DFT results

PET-OMAD-S (machine-learned potential) predicts that trigonal Ti$_{3}$CoPt$_{2}$Si$_{3}$ (P3m1) has a cell volume per atom of 16.0 Å3/atom.

In experiments on unstrained C7H4Cl2O (P21), the volume is 12.56 Å³/atom (120 K, diffraction). HSE06+D3 gives C7H4Cl2O (P21) (-1.5% biaxial strain in the (001) plane) a cell volume per atom of 12.7 Å3/atom.

DFT (PBEsol) gives tetragonal CrPt$_{2}$In (P4/mmm) a bulk elastic modulus of 184 GPa.

optB88-vdW predicts that tetragonal UIn (P4/mmm) (remark: doubtful) has a largest local spin magnetic moment μ$_{spin}$ of 1.623 Bohr magnetons.

DFT-LDA gives Mg2SnZnO4 (P2/m) (at 4 GPa) a computed band-gap energy of 0.60 eV.

SevenNet-0 (machine-learned potential) gives Ta5Cr4 (I4/mmm) (remark: without LO-TO splitting) an ω$_{max}$(Γ) of 177 cm^-1.

SevenNet-l3i5 (machine-learned potential) gives BaB2GeO6 (R-3) a lowest ω$_{opt}$(Γ) (< 0 if imaginary) of 101.3 cm^-1.

r2SCAN+D3(BJ) predicts that triclinic C$_{8}$H$_{6}$N$_{2}$O$_{2}$Te$_{4}$ (P$\bar{1}$) (-3% biaxial strain parallel to (010)) has a computed band-gap energy of 0.00 eV.

EAM (force field) gives orthorhombic Pt$_{3}$Cu$_{2}$Al (Cmmm) (remark: doubtful: it relaxed to a cell whose proportions differ from the given one's by over 8%) a bulk elastic modulus of 193 GPa.

HSEsol gives trigonal PtNi$_{3}$Cu$_{2}$ (P$\bar{3}$m1) a cell volume per atom of 12.1 Å3/atom.

PBEsol+SOC gives rhombohedral Co$_{3}$Zn$_{4}$ (R$\bar{3}$m) (remark: doubtful: the cells may differ in a second way, such as a distortion that only some of them made, so their differences needn't come from the stated change) a density of states within about 0.2 eV of the Fermi energy of 1.026 states/eV per atom.

HSE06+D3(BJ) gives InGaSeTe (R3m) a cell volume per atom of 28.4 Å3/atom.

TM gives orthorhombic Ru$_{2}$Pt$_{4}$CoCu (C222) a density of states within about 0.2 eV of the Fermi energy of 1.043 states/eV per atom, a spin polarisation in the vicinity of the Fermi level of -7.67 % and a largest local spin magnetic moment μ$_{spin}$ of 1.774 Bohr magnetons.

Measurements on unstrained UCoGa5 (P4/mmm) find a band gap of 0 eV (a metal, no gap). r2SCAN meta-GGA predicts that tetragonal UCoGa$_{5}$ (P4/mmm) (+1.5% biaxial strain parallel to (001)) has a computed band-gap energy of 0.00 eV.

In experiments on unstrained CuAlO2 (delafossite, R-3m), a = 2.852, c = 16.83 Å (powder X-ray diffraction) and the density is 5.06 g/cm³. HSE06 hybrid DFT gives delafossite CuAlO2 (R-3m) (-2% uniaxial strain along [0001]) a unit-cell parameter a of 2.866 Å, a c-axis lattice parameter of 16.62 Å, a density ρ of 5.163 g cm⁻³, an average nearest-neighbor distance ⟨d$_{NN}$⟩ of 1.850 Å, a shortest Cu–neighbor distance in the first coordination shell of 1.833 Å and a largest Cu–ligand distance in the first coordination shell of 1.833 Å.

DFT (PBEsol) gives Ag2HgSbTe4 (I-42m) a ΔE$_{f}$ of 0.01 eV atom⁻¹.